Task: estimate the PBEsol result for a Lu-on-Sc substitution (8-fold site) in Sc4PtZn2Ga in No. 166 (substitution level 1/16).
Answer: energy of substitution 0.18 eV

Task: estimate the r2SCAN result for a Zr-on-Nb substitution (site 1 of 2) in NbIr in No. 51 (substitution level 1/12).
Answer: energy of substitution -0.24 eV

Q: What does r2SCAN+rVV10 give for rhombohedral CrCl3?
A: The max. atomic spin moment ms is 2.955 Bohr magnetons.
Measurements on it find an ordered moment of 2.86 μB (for Cr, at 5.5 K, by neutron diffraction, on a single crystal).

Task: estimate the PBEsol result for Zr4PtAg in No. 123.
Answer: softest optical mode frequency at q = 0 (negative if unstable) 73.59 cm-1

Q: What does HSE06 give for In3Te in No. 166 (remark: doubtful: it includes the strain energy of another functional's geometry)?
A: The enthalpy of formation is -0.13 eV per atom.

Task: estimate the r2SCAN+D3(BJ) result for IrNi3Se8 in P-3m1.
Answer: enthalpy of formation -0.35 eV per atom

Task: estimate the HSE06 result for a vanadium-on-Ti substitution (site 3 of 3) in Ti3CrAl2C2 in No. 156 (substitution level 1/12).
Answer: energy of substitution 0.40 eV

Task: estimate the PET-OMat-S (machine-learned potential) result for a Fe-on-Mn substitution in MnSe in No. 119 (substitution level 1/16) (remark: doubtful).
Answer: energy of substitution 0.93 eV

Task: estimate the PBEsol result for the neutral Ta vacancy in TaSi3C4 in No. 38 (32-atom cell, chemical potentials of the pure elements).
Answer: defect formation energy 2.74 eV

Q: What does LDA give for a neutral Ge vacancy (site 7 of 7) in Ge7C in Imm2 (32-atom cell, Ge-rich) (remark: doubtful: it includes the strain energy of another functional's geometry)?
A: The defect formation energy is 1.68 eV.

Q: What does HSE12s give for the (100) face of Ba2CuN2 in No. 139 (film 4.0 angstroms in thickness)?
A: The near-Fermi-level density of states (DOS, window half-width ≈ 0.2 eV) is 0.280 states/eV per atom.

Task: estimate the PBEsol result for a neutral N interstitial in SrMg6Al2 in P4/mmm (72-atom cell, from the pure elements).
Answer: defect formation energy -1.06 eV

Task: estimate the MACE-MPA-0 (machine-learned potential) result for Mg4Sc5Al in No. 123.
Answer: enthalpy of formation -0.12 eV per atom

Q: What does r2SCAN give for a neutral Nb vacancy in Hf5NbN6 in P-6m2 (48-atom cell)?
A: The avg. 1NN radial relaxation around the defect (+ outward, − inward) is 0.089 Å and the greatest distance moved by any host atom is 0.113 Å.

Task: estimate the TASK result for V substituting for Mo (14-fold site) in Ta2Mo3 in I4/mmm (1 in 15).
Answer: near-Fermi-level density of states (DOS, window half-width ≈ 0.4 eV) 0.586 states/eV per atom

Q: What does HISS give for the (110) surface of AuZn4Ga in P4/mmm (4.8 Å film) (remark: doubtful: it includes the strain energy of another functional's geometry)?
A: The E_surf is 0.53 J/m^2.

Task: estimate the PET-OMat-S (machine-learned potential) result for SrCa3Pd4Ag4 in No. 25.
Answer: vt (polycrystal) 1.988 km s⁻¹ and θD^el 239.8 K

Q: What does HSE06 give for the neutral Rh vacancy (site 2 of 2) in FeRh2Co in No. 119 (32-atom cell, chemical potentials of the pure elements) (remark: doubtful: it includes the strain energy of another functional's geometry)?
A: The defect formation energy is 1.72 eV.

Q: What does vdW-DF-C09 give for the (001) face of MnPd4 in No. 87 (film 5.9 angstroms in thickness) (remark: not the ground state; doubtful)?
A: The workfunction is 4.94 eV.

Q: What does PBEsol give for the (11-20) face of Sc2In3N5 in No. 160 (film 3.5 angstroms in thickness)?
A: The ionization energy is 4.47 eV.

Q: What does HSE06 give for the (001) face of Ti2TaMo6 in No. 12 (film 8.2 angstroms in thickness)?
A: The workfunction is 3.71 eV.

Task: estimate the r2SCAN result for a neutral Hf-on-Cd antisite (site 3 of 3) in Cd3Ga2HfO8 in Cm (28-atom cell).
Answer: calculated maximum bandgap in the neighbourhood of the Fermi energy 1.347 eV and calculated energy of the lowest unoccupied state relative to the highest occupied state 0.566 eV

Task: estimate the r2SCAN result for ScTi2Ru3 in No. 123.
Answer: unit-cell parameter a 3.096 Å and c 9.400 Å

Task: estimate the PBEsol result for Mn substituting for Ta in M-type LuTaO4 in C2/c (1 in 4).
Answer: total spin moment per cell 2 Bohr magnetons and max. atomic spin moment ms 1.529 Bohr magnetons

Q: What does r2SCAN+rVV10 give for an Ir-on-Ga substitution (site 1 of 2) in GaSe in No. 187 (substitution level 1/16)?
A: The unit-cell parameter a is 3.770 Å, the c is 15.85 Å, the average distance from the dopant site to its 4 nearest neighbors is 2.379 Å and the relative change in volume per atom is -0.644 %.

Task: estimate the r2SCAN+rVV10+SOC result for a La-on-Ti substitution in alpha-TiCr2 (substitution level 1/8).
Answer: near-Fermi-level density of states (DOS, window half-width ≈ 0.4 eV) 0.736 states/eV per atom

Task: estimate the r2SCAN result for the (100) face of In2GaAs3 in No. 36 (film 8.2 angstroms in thickness).
Answer: electron affinity 3.80 eV

Task: estimate the optB88-vdW result for a Bi-on-Hf substitution in HfCl2Br2 in No. 13 (substitution level 1/6) (remark: doubtful: the moment doesn't fit the electron count, so bands are partly filled on this k-mesh).
Answer: total spin moment per cell 0.614 Bohr magnetons and max. atomic spin moment ms 0.111 Bohr magnetons

Task: estimate the WC result for a Mg-on-Li substitution in LiO in No. 12 (12.5% Mg substitution).
Answer: total spin moment per cell 1 Bohr magnetons and max. atomic spin moment ms 0.347 Bohr magnetons

Task: estimate the MACE-MPA-0 (machine-learned potential) result for a neutral Sn-on-Pb antisite defect (site 2 of 3) in Pb3SnSe2Te2 in No. 99 (32-atom cell, chemical potentials of the pure elements) (remark: doubtful: it includes the strain energy of another functional's geometry).
Answer: defect formation energy 0.29 eV

Task: estimate the r2SCAN+D3(BJ)-ATM result for KGaPH in No. 156.
Answer: static εr 8.8

Task: estimate the PET-OMat-S (machine-learned potential) result for BaNi3Zn2 in No. 191.
Answer: elastic constant C44 41.96 GPa and VRH Poisson's ratio 0.297